DFT results

Within rev-vdW-DF2, F8 Hf1 Sn2 (C2/m, #12) (-0.75% biaxial strain in the (001) plane) is found to have a volume per atom of 17.0 Å³ per atom.
Co1 Ir2 Mo1 (Cmcm, #63) (+1.5% biaxial strain in the (001) plane) was studied in DFT-PBEsol, where its volume per atom equals 13.5 Å³ per atom.
Within MACE-MPA-0 (machine-learned potential), Cu2 Ni5 Ru1 (P-6m2, #187) is found to have a volume per atom of 11.7 Å³ per atom.
Within HSEsol, Al6 Co2 Ni1 Rh2 Ru1 (Pmm2, #25) is found to have a volume per atom of 12.0 Å³ per atom.
Si1 Ti1 V1 (P4/nmm, #129) was studied in DFT-PBEsol, where its volume per atom equals 14.1 Å³ per atom.
Mn3 P1 (I-4, #82) (-1.6% uniaxial strain along [001]) was studied in DFT-r2SCAN (remark: doubtful), where its volume per atom equals 12.8 Å³ per atom. As measured, unstrained Mn3 P1 (I-4) has a volume of 12.13 Å³/atom (diffraction).
Within EAM (force field), Ag4 Au1 (Immm, #71) is found to have a volume per atom of 16.9 Å³ per atom.
Within MACE-MPA-0 (machine-learned potential), HfZrPt2Pd4 (P4/mmm) is found to have a volume per atom of 16.3 Å³ per atom.
Within DFT-PBEsol, As1 P3 S8 Se8 Tl4 (C2, #5) is found to have a volume per atom of 26.3 Å³ per atom.
Within DFT-r2SCAN, Al1 Au6 La2 (P-3m1, #164) (+0.8% uniaxial strain along [0001]) is found to have a volume per atom of 21.7 Å³ per atom.
Within MACE-MPA-0 (machine-learned potential), Al2 Ni1 Ru1 (P4/mmm, #123) is found to have a volume per atom of 12.9 Å³ per atom.
Ag8 Cu1 Sb3 (P3m1, #156) was studied in DFT-PBEsol, where its volume per atom equals 18.9 Å³ per atom.
Co4 Fe5 Pt1 (P4/mmm, #123) (+1.2% uniaxial strain along [001]) was studied in PET-OMat-S (machine-learned potential), where its volume per atom equals 12.0 Å³ per atom.
wurtzite GaP (P63mc) was studied in PBEsol+D3, where its volume per atom equals 20.3 Å³ per atom. Measurements on GaP (F-43m) find a volume of 20.24 Å³/atom (diffraction).
Within PET-OMat-S (machine-learned potential), Al3 Nb4 (I4/mmm, #139) (+3% biaxial strain in the (001) plane) is found to have a volume per atom of 18.3 Å³ per atom.
B1 aluminum nitride (-2% uniaxial strain along [110]) was studied in DFT (LDA), where its volume per atom equals 7.9 Å³ per atom. Experiment gives unstrained AlN (P63mc) a volume of 10.43 Å³/atom (diffraction).